Simulation summary

GGA-PBE predicts that RuNi3Si8 in Cmmm (+1% biaxial strain in the (001) plane) has a density of states within about 0.4 eV of the Fermi level of 0.240 states/eV per atom.
PBE+D3(BJ) gives monoclinic W<sub>3</sub>MoSe<sub>2</sub>Te<sub>6</sub> in Pm (-0.5% biaxial strain in the (001) plane) a density of states within about 0.4 eV of the Fermi level of 0.287 states/eV per atom, an energy relative to the unstrained cell of 0.627 meV/atom and a mean in-plane stress, positive in tension of -0.827 GPa.
r2SCAN+rVV10 predicts that orthorhombic TaW<sub>2</sub>MoS<sub>8</sub> in Pmm2 (-3% uniaxial strain along [100]) has a density of states within about 0.4 eV of the Fermi level of 0.253 states/eV per atom, an energy relative to the unstrained cell of 12.60 meV/atom and a uniaxial stress, positive in tension of -7.424 GPa.
PBE+D3(BJ) predicts that hexagonal HfVS<sub>4</sub> in P-6m2 (spins alternating (10-10) planes) has a density of states within about 0.4 eV of the Fermi level of 0.481 states/eV per atom, a largest spin moment on one atom of 0.288 μB and an energy relative to the ferromagnetic start of 43.67 meV per V atom.
GGA-PBE gives tetragonal V<sub>2</sub>AgO<sub>4</sub> in I4<sub>1</sub>/amd (spins alternating (110) planes) a density of states within about 0.4 eV of the Fermi level of 0.818 states/eV per atom, a largest spin moment on one atom of 1.309 μB and an energy relative to the ferromagnetic start of 40.65 meV per V atom.
vdW-DF-cx gives hexagonal Zr<sub>2</sub>S<sub>3</sub>Se in P-6m2 (remark: doubtful) a density of states within about 0.4 eV of the Fermi level of 0.260 states/eV per atom.
GGA-PBE gives Mo5B2Si in I4/mcm (at 20 GPa) a density of states within about 0.4 eV of the Fermi level of 0.562 states/eV per atom.
GGA-PBEsol gives rhombohedral Al<sub>3</sub>V<sub>3</sub>P<sub>8</sub> in R3 a density of states within about 0.4 eV of the Fermi level of 0.468 states/eV per atom, a spin polarisation near the Fermi level of 72.10 % and a largest spin moment on one atom of 2.161 μB.
r2SCAN+rVV10 predicts that InAg7O4 in C2/m has a density of states within about 0.4 eV of the Fermi level of 0.072 states/eV per atom.
GGA-PBEsol gives hexagonal MnB<sub>2</sub> (manganese diboride) in P6/mmm (+3% biaxial strain in the (0001) plane, other dimensions held) a density of states within about 0.4 eV of the Fermi level of 0.244 states/eV per atom, a largest spin moment on one atom of 2.271 μB, an energy relative to the unstrained cell of 29.06 meV/atom and a mean in-plane stress, positive in tension of 19.68 GPa. As measured, unstrained MnB2 (P6/mmm) has an ordered moment of 2.6 μB (powder, for Mn, neutron diffraction).
r²SCAN gives monoclinic TaVSi<sub>4</sub> in P2 (+3% biaxial strain in the (001) plane, other dimensions held) a density of states within about 0.4 eV of the Fermi level of 0.385 states/eV per atom.
r²SCAN gives tetragonal Pb<sub>3</sub>Mo<sub>2</sub>O<sub>7</sub> in I4/mmm a density of states within about 0.4 eV of the Fermi level of 0.416 states/eV per atom.